{"compound": "Co5Pd4Ni", "space_group": "P3m1", "method": "OFR2", "remark": "doubtful: it includes the strain energy of another functional's geometry", "formation energy [eV/atom]": 0.09}
{"compound": "V2TiSi2C5", "space_group": "P3m1", "method": "r2SCAN meta-GGA", "formation energy [eV/atom]": -0.11}
{"compound": "MgMnRu2", "space_group": "R-3m", "method": "HSE06 hybrid DFT", "remark": "doubtful", "formation energy [eV/atom]": 0.12}
{"compound": "Ta4SnC2Se", "space_group": "P-6m2", "method": "r2SCAN meta-GGA", "formation energy [eV/atom]": -0.52}
{"compound": "TeBiCl", "space_group": "P3m1", "method": "RPA@r²SCAN", "formation energy [eV/atom]": -0.63, "experimental value": "TeBiCl (P63mc): formation enthalpy = -165.2 kJ/mol (298 K, from decomposition vapour pressure data)"}
{"compound": "Ni2Cu7Sn3", "space_group": "P3m1", "method": "vdW-DF-cx", "remark": "doubtful: it includes the strain energy of another functional's geometry", "formation energy [eV/atom]": -0.04}
{"compound": "Sc4FePd", "space_group": "P4/mmm", "method": "WC", "remark": "doubtful: it includes the strain energy of another functional's geometry", "formation energy [eV/atom]": -0.34}
{"compound": "RaPb2P2", "space_group": "P-3m1", "method": "PET-MAD-S 1.6 (machine-learned potential)", "formation energy [eV/atom]": -0.33}
{"compound": "Ti2SnP", "space_group": "P63/mmc", "method": "DFT (PBEsol)", "formation energy [eV/atom]": -0.87}
{"compound": "Zn5Te2SSe2", "space_group": "P1", "system": "P1 order with 50% unlike pairs", "method": "HSE06 hybrid DFT", "formation energy [eV/atom]": -0.77}
{"compound": "Hf4GaGeC2", "space_group": "P-6m2", "method": "HSE06 hybrid DFT", "formation energy [eV/atom]": -0.88}
{"compound": "YPd2Al3", "space_group": "P6/mmm", "method": "HSE06 hybrid DFT", "formation energy [eV/atom]": -1.00}
{"compound": "LaDyNi4Ga2", "space_group": "P-6m2", "method": "r2SCAN meta-GGA", "formation energy [eV/atom]": -0.44}
{"compound": "Bi6In2N", "space_group": "Fm-3m", "method": "AM05", "remark": "doubtful: it includes the strain energy of another functional's geometry", "formation energy [eV/atom]": 0.33}
{"compound": "Ti3Hf3C4", "space_group": "P3m1", "method": "optPBE-vdW", "formation energy [eV/atom]": -0.78}
{"compound": "zinc-blende ZnPo", "method": "optB88-vdW", "formation energy [eV/atom]": -0.26}
{"compound": "Mg3HgAu2", "space_group": "P4/mmm", "method": "LAK", "remark": "doubtful: it includes the strain energy of another functional's geometry", "formation energy [eV/atom]": -0.31}
{"compound": "Cd2ZnSe2Te", "space_group": "P3m1", "method": "DFT-LDA", "formation energy [eV/atom]": -0.49}
{"compound": "ZrVSi2O7", "space_group": "C2", "system": "magnetic ordering: ferromagnetic", "method": "optB88-vdW", "remark": "doubtful: it includes the strain energy of another functional's geometry", "formation energy [eV/atom]": -2.94}
{"compound": "Zn3PbHg2S6", "space_group": "P1", "method": "DFT (PBEsol)", "formation energy [eV/atom]": -0.50}
{"compound": "VFeCu4", "space_group": "Cmmm", "method": "r2SCAN meta-GGA", "remark": "doubtful", "formation energy [eV/atom]": 0.07}
{"compound": "Ti3MoN4", "space_group": "R-3m", "method": "DFT-LDA", "remark": "doubtful: it includes the strain energy of another functional's geometry", "formation energy [eV/atom]": -2.03}
{"compound": "SrN6", "space_group": "Fddd", "method": "PET-OMat-S (machine-learned potential)", "formation energy [eV/atom]": -0.29, "experimental value": "formation enthalpy = 8.8 kJ/mol (298 K)"}
{"compound": "RePd5", "space_group": "Cmmm", "method": "RPA@r²SCAN", "formation energy [eV/atom]": 0.08}